First-principles data

formula, space group, system, theory, remark, result, expt.
VCsS₂, C2/c, -, HSE06, "doubtful: the run may have ended in a false, metastable or unconverged electronic or spin state", calculated band-gap energy 0.00 eV, -
wurtzite GeC, -, -, PET-OMAD-S (machine-learned potential), -, compression modulus 177 GPa, -
1T-HfTe₂, -, pressurized to 0.5 GPa, r2SCAN+D3(BJ), -, relative volume change -1.927 %, -
Be₃HgS₂Se₂, Pmm2, -, r2SCAN, without LO-TO splitting, ω_max(Γ) 597 cm⁻¹, -
Ba2CuNiO4, C2/m, -2% biaxial strain in the (001) plane, HSE06, -, longest Cu–neighbour distance in the first coordination sphere 1.947 Å; out-of-plane strain normal to (001) 1.249 %, -
Ba3Sr3Se2Te4, C2, -, optPBE-vdW, -, mean atomic volume 38.9 Å³ per atom, -
AgCs₂Br, R3m, -, PBEsol, -, c13 6.96 GPa; c33 17.06 GPa; c44 6.42 GPa; ν (Hill average) 0.324; v_L (polycrystal) 1.893 km s⁻¹; transverse sound velocity v_t of the polycrystalline aggregate 0.967 km s⁻¹, -
Sr₂GeO₄, I4/mmm, -, RPA@r2SCAN, -, enthalpy of formation -2.73 eV/atom, -
IrMo₃, Pm3̄n, uniaxially strained by +1% along [111], HSE12, -, lowest q = 0 optical phonon frequency ν_opt (minus sign if imaginary) 66.89 cm⁻¹, -
Pb₂Sn₂S₃Se, Cm, -, HLE17, doubtful, m_h* (harmonic average over directions) 0.148 m_e, -
high-temperature tetragonal NbPO₅, -, -, HSE06, -, calculated band-gap energy 4.89 eV, -
Ni5PdB6, Cm, -, r2SCAN, -, lowest q = 0 optical phonon frequency ν_opt (minus sign if imaginary) 145.8 cm⁻¹, -
Ta2W4Mo, R-3m, -, HSE12s, -, DOS near E_F (about ±0.2 eV) 0.302 states/eV per atom, -
Sn₃In₅Au₂, P1, -, r2SCAN, -, enthalpy of formation -0.10 eV/atom, -
CrTa₄, R3̄m, -, HSE06, -, mean atomic volume 16.8 Å³ per atom, -
PdPtAuCu2, Cm, at 5 GPa, HSE06, -, calculated band-gap energy 0.00 eV, -
GaAl₃C₂O₂, Fmm2, uniaxially strained by -1.6% along [010], r2SCAN+SOC, -, calculated band-gap energy 1.24 eV, -
InAlK₂Te₄, I4̄2m, -, SevenNet-0 (machine-learned potential), without LO-TO splitting, ω_max(Γ) 269 cm⁻¹, -
NbYO₄, Cmc2₁, at the lattice parameters of LaNbO₄, r2SCAN, -, static ε_r 115.3, -
YBiO2F2, P-4m2, -, DD-r2SCANH, -, calculated band-gap energy 4.01 eV, -
chalcopyrite ZnSnAs2, I-42d, -2.4% uniaxial strain along [001], M08-SO, -, calculated band-gap energy 1.88 eV, "unstrained ZnSnAs2 (I-42d): band gap 0.7 eV (polycrystal, thermal gap from Arrhenius slope of high-temperature conductivity)"
NaKHOCl, Pm, -, LDA, -, m_e* 0.42 m_e, -
rhombohedral GeTe, -, pressurized to 1.5 GPa, PBE0, -, calculated minimum direct band gap 1.505 eV, -
ZnYPO, R3̄m, sheared by +4.5% between the [11̄00] and [112̄0] axes, r2SCAN, without LO-TO splitting, ω_max(Γ) 468 cm⁻¹, -
Sr₂GeTe₂F₂, P4̄m2, -, LC-ωPBE, -, mean atomic volume 25.9 Å³ per atom, -
IrCe, P6₃/mmc, -, LDA+U+SOC, -, DOS near E_F (about ±0.2 eV) 2.372 states/eV per atom, -
AlCdCuS₃, Cm, "biaxial ε_∥ = -2%, (001) plane", PBEsol, -, mean atomic volume 19.7 Å³ per atom, -
PdNiGe, P4/nmm, "+1.5% uniaxial strain along [110], other dimensions held", LDA, -, DOS near E_F (about ±0.2 eV) 0.163 states/eV per atom; strain energy E_s 2.655 meV per atom; uniaxial normal stress (compression negative) 4.303 GPa, -
AgNa₂Cl₃, Immm, "biaxial ε_∥ = +2%, (001) plane", HSE06, -, lowest q = 0 optical phonon frequency ν_opt (minus sign if imaginary) 48.18 cm⁻¹, -
NiZrSi, P4/nmm, -, r2SCAN, -, enthalpy of formation -0.91 eV/atom, -
SnHfZn₂O₆, R3, -, PBEsol, -, lowest q = 0 optical phonon frequency ν_opt (minus sign if imaginary) 112.1 cm⁻¹, -
Ca₄TeSI₂, P2/m, at the lattice parameters of Ba₄TeSI₂, HSE06, -, lowest q = 0 optical phonon frequency ν_opt (minus sign if imaginary) -91.17 cm⁻¹, -